Simulation summary

In the lab, CdS (F-43m) shows a volume of 24.81 Å³/atom (diffraction). When zincblende cadmium monosulfide (F$\bar{4}$3m) is calculated with GGA-PBE, the V/N is 25.9 Å³/atom.